Calculated properties

r2SCANh run on double perovskite Sr2CeIrO6 finished: average volume per atom = 14 Å³ per atom; vs expt.: volume = 14.07 Å³/atom (diffraction)
DFT-r2SCAN run on cesium iridium fluoride (Cs3IrF7) in P4/mbm finished: average volume per atom = 21 Å³ per atom
HSE06+D3 run on (NH4)8Sn(TeBr6)3Br6 in Pm-3m finished: average volume per atom = 17 Å³ per atom
DFT-r2SCAN run on intermetallic SmGa2 in P6/mmm finished: average volume per atom = 22 Å³ per atom; vs expt.: volume = 21.66 Å³/atom (diffraction)
DFT (LDA) run on ZrBi in Cmcm finished: average volume per atom = 24 Å³ per atom; vs expt.: volume = 24.80 Å³/atom (293 K, diffraction)
DFT-r2SCAN run on calcium molybdenum oxide (CaMo5O8) in P2_1/c finished: average volume per atom = 11 Å³ per atom
DFT-r2SCAN run on ZnGaAlSe4 in I-4 finished: average volume per atom = 24 Å³ per atom
DFT-HSE06 run on bismuth magnesium titanium oxide (Bi2MgTiO6) in R3 finished: average volume per atom = 13 Å³ per atom
optB86b-vdW run on AsTeSe4 in C2/m finished: average volume per atom = 25 Å³ per atom
DFT (LDA) run on Zr2CTe in P6_3/mmc finished: average volume per atom = 17 Å³ per atom
DFT-r2SCAN run on mercury zinc selenide (HgZn2Se3) in Cc finished: average volume per atom = 25 Å³ per atom
DFT-r2SCAN run on Cr2GaC in P63/mmc finished: average volume per atom = 12 Å³ per atom
DFT-r2SCAN run on NiIrIn in C2/m finished: average volume per atom = 15 Å³ per atom
r2SCANh run on PbZn12Si5O24 in P1 finished: average volume per atom = 13 Å³ per atom
DFT-HSE06 run on LiSnSe2 in R-3m finished: average volume per atom = 22 Å³ per atom
DFT-r2SCAN run on yttrium indium silicide (Y20InSi11) in Amm2 finished: average volume per atom = 25 Å³ per atom